{"compound": "MgZrIrCo", "space_group": "F-43m", "system": "-1.5% biaxial strain in the (110) plane", "method": "PBEsol", "density of electronic states g(E) within roughly 0.2 eV on either side of the Fermi level [states/eV per atom]": 0.337, "mean Fermi speed [10⁵ m/s]": 3.355, "strain energy [meV per atom]": 6.812, "⟨σ∥⟩ (tension positive) [GPa]": -4.898}
{"compound": "CoNi5", "space_group": "P-62m", "system": "on the lattice of CoPd5", "method": "r2SCAN", "density of electronic states g(E) within roughly 0.2 eV on either side of the Fermi level [states/eV per atom]": 1.454, "spin polarization near EF [%]": -78.19, "maximum site-projected spin moment [μ_B]": 2.266}
{"compound": "1T-VS2", "space_group": "P-3m1", "method": "LDA (VWN)", "density of electronic states g(E) within roughly 0.2 eV on either side of the Fermi level [states/eV per atom]": 0.848, "mean Fermi speed [10⁵ m/s]": 2.655, "maximum site-projected spin moment [μ_B]": 0.000}
{"compound": "Y2ScMg", "space_group": "P4mm", "method": "HSEsol", "density of electronic states g(E) within roughly 0.2 eV on either side of the Fermi level [states/eV per atom]": 0.977, "mean Fermi speed [10⁵ m/s]": 2.526}
{"compound": "SrMgZnSi2", "space_group": "I-4m2", "method": "WC", "density of electronic states g(E) within roughly 0.2 eV on either side of the Fermi level [states/eV per atom]": 0.271}
{"compound": "TiAuAl", "space_group": "P-62m", "method": "PBEsol", "density of electronic states g(E) within roughly 0.2 eV on either side of the Fermi level [states/eV per atom]": 0.969, "Voigt–Reuss–Hill shear modulus [GPa]": 51.82, "isotropic Young's modulus in the Voigt–Reuss–Hill (VRH) scheme [GPa]": 138.6, "elastic constant C11 [GPa]": 222.1, "elastic constant C12 [GPa]": 120.0, "elastic constant C13 [GPa]": 119.7}
{"compound": "Sc2Ni2Si", "space_group": "Immm", "system": "-2.25% biaxial strain in the (001) plane", "method": "r2SCAN", "density of electronic states g(E) within roughly 0.2 eV on either side of the Fermi level [states/eV per atom]": 0.757, "strain energy [meV per atom]": 13.29, "⟨σ∥⟩ (tension positive) [GPa]": -6.379}
{"compound": "VNi5", "space_group": "C2/m", "system": "+0.5% uniaxial strain along [001]", "method": "r2SCAN+rVV10", "density of electronic states g(E) within roughly 0.2 eV on either side of the Fermi level [states/eV per atom]": 0.986, "strain energy [meV per atom]": 0.212, "stress along the uniaxial loading direction (positive for tension) [GPa]": 1.277}
{"compound": "Ti3S2Te4", "space_group": "P3m1", "system": "at 6 GPa", "method": "r2SCAN", "remark": "doubtful: the average over energy may be far from the value at the Fermi level itself, and can even change the other way", "density of electronic states g(E) within roughly 0.2 eV on either side of the Fermi level [states/eV per atom]": 0.389}
{"compound": "TaGe", "space_group": "P3m1", "method": "PBEsol", "density of electronic states g(E) within roughly 0.2 eV on either side of the Fermi level [states/eV per atom]": 0.661}
{"compound": "Ba2Au2Sn", "space_group": "Immm", "system": "+3% biaxial strain in the (100) plane, other dimensions held", "method": "HSE06", "density of electronic states g(E) within roughly 0.2 eV on either side of the Fermi level [states/eV per atom]": 0.279, "strain energy [meV per atom]": 14.83, "⟨σ∥⟩ (tension positive) [GPa]": 2.332}
{"compound": "MoPt2", "space_group": "I4/mmm", "system": "on the lattice of TaPt2", "method": "mTASK", "density of electronic states g(E) within roughly 0.2 eV on either side of the Fermi level [states/eV per atom]": 0.736, "mean Fermi speed [10⁵ m/s]": 2.420}
{"compound": "SrCa2Zn2Ga2", "space_group": "R-3m", "method": "PBEsol", "density of electronic states g(E) within roughly 0.2 eV on either side of the Fermi level [states/eV per atom]": 0.400, "Voigt–Reuss–Hill shear modulus [GPa]": 26.14, "isotropic Young's modulus in the Voigt–Reuss–Hill (VRH) scheme [GPa]": 62.70, "elastic constant C11 [GPa]": 93.22, "elastic constant C12 [GPa]": 20.82, "elastic constant C13 [GPa]": 22.11}
{"compound": "BaSi2", "space_group": "C2/m", "method": "vdW-DF-C09", "density of electronic states g(E) within roughly 0.2 eV on either side of the Fermi level [states/eV per atom]": 0.354, "energy relative to the P-3m1 phase [meV per atom]": 58.41}
{"compound": "Sc2PdCuAl4", "space_group": "Amm2", "system": "on the lattice of Y2PdCuAl4", "method": "r2SCAN+SOC", "density of electronic states g(E) within roughly 0.2 eV on either side of the Fermi level [states/eV per atom]": 0.319}
{"compound": "Ta3W2Cu", "space_group": "P4/mmm", "method": "PBEsol", "density of electronic states g(E) within roughly 0.2 eV on either side of the Fermi level [states/eV per atom]": 0.929, "Voigt–Reuss–Hill shear modulus [GPa]": 69.50, "isotropic Young's modulus in the Voigt–Reuss–Hill (VRH) scheme [GPa]": 189.6, "elastic constant C11 [GPa]": 327.8, "elastic constant C12 [GPa]": 211.3, "elastic constant C13 [GPa]": 172.0}
{"compound": "MgYPdCu", "space_group": "F-43m", "method": "r2SCAN", "density of electronic states g(E) within roughly 0.2 eV on either side of the Fermi level [states/eV per atom]": 0.612, "mean Fermi speed [10⁵ m/s]": 6.127, "Voigt–Reuss–Hill shear modulus [GPa]": 21.51, "isotropic Young's modulus in the Voigt–Reuss–Hill (VRH) scheme [GPa]": 59.49, "elastic constant C11 [GPa]": 118.3, "elastic constant C12 [GPa]": 67.39}
{"compound": "Ti3Mo3Sb2", "space_group": "R32", "method": "r2SCAN", "density of electronic states g(E) within roughly 0.2 eV on either side of the Fermi level [states/eV per atom]": 0.536}
{"compound": "Sr2Fe2OS2Cl2", "space_group": "I4/mmm", "method": "PBEsol+SOC", "density of electronic states g(E) within roughly 0.2 eV on either side of the Fermi level [states/eV per atom]": 0.390, "maximum site-projected spin moment [μ_B]": 3.462, "maximum magnitude of the site-projected orbital moment [μ_B]": 0.059}
{"compound": "Au2Cu3", "space_group": "I4/mmm", "system": "at 3 GPa", "method": "HSE06", "density of electronic states g(E) within roughly 0.2 eV on either side of the Fermi level [states/eV per atom]": 0.225}
{"compound": "V2GaC", "space_group": "R-3m", "method": "HSE06", "density of electronic states g(E) within roughly 0.2 eV on either side of the Fermi level [states/eV per atom]": 0.439, "mean Fermi speed [10⁵ m/s]": 4.281}
{"compound": "GdNiAs", "space_group": "P63/mmc", "system": "on the lattice of LaNiAs", "method": "HSE06", "density of electronic states g(E) within roughly 0.2 eV on either side of the Fermi level [states/eV per atom]": 0.280, "spin polarization near EF [%]": 67.35, "maximum site-projected spin moment [μ_B]": 7.126}
{"compound": "Ba2ScO3", "space_group": "Immm", "method": "PBEsol", "density of electronic states g(E) within roughly 0.2 eV on either side of the Fermi level [states/eV per atom]": 0.136}
{"compound": "Mg2BC2", "space_group": "I4/mmm", "method": "LDA", "density of electronic states g(E) within roughly 0.2 eV on either side of the Fermi level [states/eV per atom]": 0.193}
{"compound": "face-centered tetragonal In", "method": "r2SCAN+SOC", "density of electronic states g(E) within roughly 0.2 eV on either side of the Fermi level [states/eV per atom]": 0.401, "mean Fermi speed [10⁵ m/s]": 16.05, "direction-averaged Drude plasma frequency [eV]": 10.52, "in-plane Drude plasma frequency [eV]": 10.33, "Drude ħω_p (c-axis component) [eV]": 10.88, "mean ρ0 × λ over crystal directions [10⁻¹⁶ Ω m²]": 7.567, "expt.": "plasma energy 10.9 eV (unrestricted Drude plus two-Lorentz fit)"}
{"compound": "WMoPd4", "space_group": "P4/mmm", "method": "WC", "density of electronic states g(E) within roughly 0.2 eV on either side of the Fermi level [states/eV per atom]": 0.746}
{"compound": "ReNi5", "space_group": "P-62m", "method": "vdW-DF-cx", "density of electronic states g(E) within roughly 0.2 eV on either side of the Fermi level [states/eV per atom]": 1.307}
{"compound": "ZrAl2Ge", "space_group": "I4/mmm", "method": "MS2", "density of electronic states g(E) within roughly 0.2 eV on either side of the Fermi level [states/eV per atom]": 0.407, "mean Fermi speed [10⁵ m/s]": 5.145}
{"compound": "BaMg6Al2", "space_group": "P4/mmm", "method": "PBEsol+D3(BJ)", "remark": "doubtful", "density of electronic states g(E) within roughly 0.2 eV on either side of the Fermi level [states/eV per atom]": 0.456}
{"compound": "Ni8Sn", "space_group": "I4/mmm", "method": "LDA", "density of electronic states g(E) within roughly 0.2 eV on either side of the Fermi level [states/eV per atom]": 1.546, "spin polarization near EF [%]": -36.04, "maximum site-projected spin moment [μ_B]": 0.261}
{"compound": "cubic perovskite SrFeO3", "space_group": "Pm-3m", "method": "r2SCAN+SOC", "density of electronic states g(E) within roughly 0.2 eV on either side of the Fermi level [states/eV per atom]": 0.170, "maximum site-projected spin moment [μ_B]": 3.341, "maximum magnitude of the site-projected orbital moment [μ_B]": 0.015, "expt.": "ordered moment 2.7 μB (cubic perovskite, for Fe, 77 K, stoichiometric, helical order)"}
{"compound": "LaAl3", "space_group": "Pmmn", "method": "LDA", "density of electronic states g(E) within roughly 0.2 eV on either side of the Fermi level [states/eV per atom]": 0.343}